DFT results

Sn2SeTe (Pmn21), +0.8% uniaxial strain along [100] by hybrid DFT (HSE06) → theoretical E_g 0.8 eV
C7H6IN3O4S2 (P1) by r2SCAN+D3(BJ)-ATM (remark: doubtful) → m_h* (harmonic average over directions) 4.128 m_0
Ti3IrPdIn3 (P-6) by DFT (r2SCAN) → DOS near E_F (about ±0.2 eV) 0.684 states/eV per atom
BaSrCa2S8 (P422) by M08-SO → theoretical lowest direct band-gap energy E_dir 4.106 eV
Nb2Pt7 (C2/m) by OFR2 (remark: doubtful: it includes the strain energy of another functional's geometry) → E_form -0.3 eV per atom
C10H2CuF12O4 (P-1), at 2 GPa by PBEsol+DMFT → maximum PM-phase persistent d-shell moment 0.830 Bohr magnetons, largest equal-time local magnetic moment of any d shell 0.932 Bohr magnetons
Sr2CaAl7 (P-4m2) by DFT (r2SCAN) → atomic volume 25 Å³ per atom
La2Ag2AlInGa4 (Pmm2) by MACE-MPA-0 (machine-learned potential) (remark: without LO-TO splitting) → highest Γ-point phonon frequency 252 cm^-1
Sc3CoCu2 (P4/mmm), using the Sc3CoAu2 cell parameters by vdW-DF-C09 → DOS near E_F (about ±0.2 eV) 0.763 states/eV per atom, spin polarization P close to the Fermi level 8.16 %, largest on-site spin moment 0.589 Bohr magnetons
Ba2CaNbO6 (C2/m) by DFT (r2SCAN) → lattice constant a 10.41 Å, length of lattice vector b 5.998 Å, lattice parameter c 6.049 Å, density ρ 5.430 g/cc, average nearest-neighbor distance 2.168 Å, conventional-cell β 125.4 °
LiGaTe2 (I4/mcm) by PET-MAD-S 1.6 (machine-learned potential) → E_form -0.6 eV per atom
D019 Fe3Ge (P63/mmc), +2.4% [0001] uniaxial strain, lateral dimensions fixed by DFT (r2SCAN) → net magnetic moment μ 1.9 Bohr magnetons per atom [measured: unstrained Fe3Ge (hexagonal DO19, P63/mmc): saturation moment per atom = 1.637 μB (5 K, VSM magnetometry)]
Sr2UCu2S5 (C2/m), +2% uniaxial strain parallel to [001] by PBEsol+SOC → largest on-site spin moment 1.617 Bohr magnetons, magnitude of the largest atomic orbital magnetic moment 1.927 Bohr magnetons
SrRh2O6 (P-31m) by DFT (r2SCAN) (remark: doubtful) → elastic stiffness constant C44 31.26 GPa, Hill-averaged Poisson ratio 0.395, speed of sound (longitudinal, polycrystalline) 5.073 km s⁻¹, shear sound speed (polycrystalline) 2.117 km s⁻¹, Debye temperature Θ_D from the average sound velocity 297.2 K
CaLiGa3 (I-4m2), -3% uniaxial strain along [100] by hybrid DFT (HSE06) → DOS near E_F (about ±0.2 eV) 0.304 states/eV per atom, E(ε) − E(0) 2.225 meV/atom, uniaxial stress (tension positive) -1.097 GPa
CrRh6Au (P4/mmm) by AM05 (remark: doubtful: it includes the strain energy of another functional's geometry) → E_form 0.0 eV per atom